{"compound": "lithiophilite (LiMnPO4)", "system": "uniaxially strained by -3% along [001]", "method": "PET-OMat-S (machine-learned potential)", "remark": "not the ground state", "E_strained − E_unstrained [meV/atom]": 4.283, "axial stress under uniaxial loading (tensile positive) [GPa]": -4.147}
{"compound": "tetragonal InBP2", "space_group": "P-4m2, #115", "method": "DFT-PBEsol", "remark": "without LO-TO splitting", "maximum zone-center phonon frequency (no LO-TO splitting) [cm⁻¹]": 638}
{"compound": "orthorhombic AuCuSn2", "space_group": "Imm2, #44", "system": "biaxially strained by +3% in the (100) plane", "method": "PET-MAD-S 1.6 (machine-learned potential)", "V/N [Å³ per atom]": 21.4}
{"compound": "Sc2O3", "space_group": "P-3m1", "system": "+3.6% uniaxial strain along [11-20], other dimensions held", "method": "DFT-PBEsol", "average nearest-neighbour interatomic distance [Å]": 2.117, "shortest Sc nearest-neighbour distance [Å]": 2.054, "longest Sc–neighbour distance in the first coordination sphere [Å]": 2.445}
{"compound": "tetrataenite (FeNi)", "method": "EAM (force field)", "V/N [Å³ per atom]": 10.3, "measured": "volume 11.49 Å³/atom (diffraction)"}
{"compound": "tetragonal LaCuAl3", "space_group": "I4mm, #107", "method": "DFT-PBE", "enthalpy of formation [eV/atom]": -0.49}
{"compound": "hexagonal AlB2As3", "space_group": "P-6m2, #187", "method": "PBE+D3(BJ)", "enthalpy of formation [eV/atom]": 0.28}
{"compound": "rhombohedral Al4C3", "space_group": "R-3m, #166", "system": "biaxially strained by +3% in the (11-20) plane", "method": "DFT-PBEsol", "E_strained − E_unstrained [meV/atom]": 21.91, "average in-plane normal stress (+ tensile, − compressive) [GPa]": 9.806}
{"compound": "tetragonal Ru3Rh2Al5", "space_group": "P4/mmm, #123", "system": "biaxially strained by -2% in the (100) plane", "method": "DFT-PBEsol", "remark": "doubtful: the k-mesh, or the interpolation on it, may be too coarse", "DOS at the Fermi level [states/eV per atom]": 0.559}
{"compound": "tetragonal NiF2", "space_group": "P42/mnm, #136", "system": "at the lattice parameters of VF2", "method": "DFT-HSE06", "magnetic moment per atom [μB per atom]": 0.67}
{"compound": "trigonal HfVPtTe6", "space_group": "P3m1, #156", "system": "biaxially strained by -0.75% in the (0001) plane", "method": "PBE+D3(BJ)", "average DOS within approximately ±0.2 eV of the Fermi level [states/eV per atom]": 0.504, "spin polarisation near the Fermi level [%]": 51.19, "largest on-site spin moment [μ_B]": 1.624, "E_strained − E_unstrained [meV/atom]": 1.030, "average in-plane normal stress (+ tensile, − compressive) [GPa]": -0.815}
{"compound": "tetragonal ordered Hg0.5Zn0.5SnS2", "space_group": "P4/nmm, #129", "method": "MACE-MPA-0 (machine-learned potential)", "remark": "doubtful: it includes the strain energy of another functional's geometry", "enthalpy of formation [eV/atom]": -0.16}